{"compound": "Au2AsPO8", "space_group": "C2, monoclinic", "method": "SevenNet-l3i5 (machine-learned potential)", "bulk modulus [GPa]": 26}
{"compound": "ordered GaAs0.75Sb0.25", "space_group": "Amm2, orthorhombic", "method": "PET-MAD-S 1.6+D3(BJ) (machine-learned potential)", "bulk modulus [GPa]": 62}
{"compound": "gray tin (tin)", "method": "PBEsol", "bulk modulus [GPa]": 41, "experiment": "bulk modulus 43 GPa (diamond cubic (alpha))"}
{"compound": "B1 hafnium nitride", "method": "SCAN", "bulk modulus [GPa]": 292, "experiment": "bulk modulus 306 GPa (rock salt, from single-crystal elastic constants)"}
{"compound": "WCr2N3", "space_group": "P-6m2, hexagonal", "method": "PET-OMat-S (machine-learned potential)", "bulk modulus [GPa]": 224}
{"compound": "Al2NP", "space_group": "P-4m2", "system": "on the lattice of Ga2NP", "method": "MACE-MPA-0 (machine-learned potential)", "bulk modulus [GPa]": 84}
{"compound": "Ga2AlN3", "space_group": "P-3m1, trigonal", "method": "PBE", "bulk modulus [GPa]": 224}
{"compound": "NiGaAs", "space_group": "F-43m", "method": "SevenNet-0 (machine-learned potential)", "bulk modulus [GPa]": 105}
{"compound": "dhcp Al", "space_group": "P63/mmc", "system": "started as P63/mmc", "method": "revPBE+D3(BJ)", "bulk modulus [GPa]": 94, "experiment": "Al (Fm-3m): bulk modulus 70 GPa"}
{"compound": "ordered CuIn0.5Al0.5O2", "space_group": "P2/m, monoclinic", "method": "PBE", "bulk modulus [GPa]": 141}
{"compound": "hexagonal tungsten(VI) oxide", "space_group": "P6/mmm, hexagonal", "method": "PBE", "bulk modulus [GPa]": 177, "experiment": "WO3 (P21/c): bulk modulus 27 GPa"}
{"compound": "K3ZnCl5", "space_group": "I4/mcm, tetragonal", "method": "PET-OMat-S (machine-learned potential)", "bulk modulus [GPa]": 14}
{"compound": "OsRu3Sb8", "space_group": "C2/m, monoclinic", "method": "PET-OMat-S (machine-learned potential)", "bulk modulus [GPa]": 118}
{"compound": "ordered Sn0.5Si0.5O2", "space_group": "I4_1md, tetragonal", "method": "MACE-MPA-0+D3(BJ) (machine-learned potential)", "bulk modulus [GPa]": 219}
{"compound": "Mn2Fe3PtNi4", "space_group": "P4mm, tetragonal", "method": "MACE-MPA-0 (machine-learned potential)", "bulk modulus [GPa]": 145}
{"compound": "ordered In0.75Ga0.25Sb0.5As0.5", "space_group": "P-4m2, tetragonal", "method": "PET-OMAD-S (machine-learned potential)", "bulk modulus [GPa]": 48}
{"compound": "InGa3Al2N6", "space_group": "P3m1", "method": "PET-OMAD-S (machine-learned potential)", "bulk modulus [GPa]": 173}
{"compound": "Cu2CrSnS4", "space_group": "I-42m, tetragonal", "method": "MACE-MPA-0 (machine-learned potential)", "remark": "doubtful: it relaxed to a cell whose proportions differ from the given one's by over 8%", "bulk modulus [GPa]": 61}
{"compound": "ordered GaTe0.5Se0.5", "space_group": "R3m, rhombohedral", "method": "PBE+D3(BJ)", "bulk modulus [GPa]": 29}
{"compound": "Sr2ZrSnO6", "space_group": "P4/mmm, tetragonal", "system": "under 8 GPa", "method": "LDA", "bulk modulus [GPa]": 209}
{"compound": "NaBiZr2O6", "space_group": "R3", "method": "PBEsol", "bulk modulus [GPa]": 115}
{"compound": "LiAgCl2", "space_group": "R-3m, rhombohedral", "method": "LDA", "bulk modulus [GPa]": 48}
{"compound": "wurtzite indium arsenide", "space_group": "P6_3mc, hexagonal", "method": "SevenNet-l3i5+D3(BJ) (machine-learned potential)", "bulk modulus [GPa]": 54, "experiment": "InAs (zincblende, F-43m): bulk modulus 60 GPa"}
{"compound": "L12 Fe3Pt", "space_group": "Pm-3m, cubic", "method": "PBEsol", "bulk modulus [GPa]": 181}
{"compound": "BaAu2Se4", "space_group": "I41/a", "method": "MACE-MPA-0 (machine-learned potential)", "remark": "doubtful: it relaxed to a cell whose proportions differ from the given one's by over 8%", "bulk modulus [GPa]": 37}
{"compound": "cinnabar (mercury sulfide)", "space_group": "P3_221, trigonal", "method": "PET-MAD-S 1.6+D3(BJ) (machine-learned potential)", "bulk modulus [GPa]": 28, "experiment": "bulk modulus 19.4 GPa (cinnabar, diamond-anvil powder XRD)"}
{"compound": "ordered ScGa0.5Al0.5Se3", "space_group": "R3, rhombohedral", "method": "PBEsol", "bulk modulus [GPa]": 52}
{"compound": "Al3NPAs", "space_group": "P3m1, trigonal", "method": "r2SCAN", "bulk modulus [GPa]": 100}
{"compound": "YSc2AlN4", "space_group": "P2/m, monoclinic", "method": "r2SCAN", "bulk modulus [GPa]": 202}
{"compound": "Nb4W2C3", "space_group": "C2/m, monoclinic", "method": "PET-OMAD-S (machine-learned potential)", "bulk modulus [GPa]": 227}
{"compound": "Cs2PbGeI6", "space_group": "P4/mmm", "method": "PET-OMat-S (machine-learned potential)", "bulk modulus [GPa]": 17}
{"compound": "Cd2HgTe3", "space_group": "P3m1, trigonal", "method": "PBE", "bulk modulus [GPa]": 35}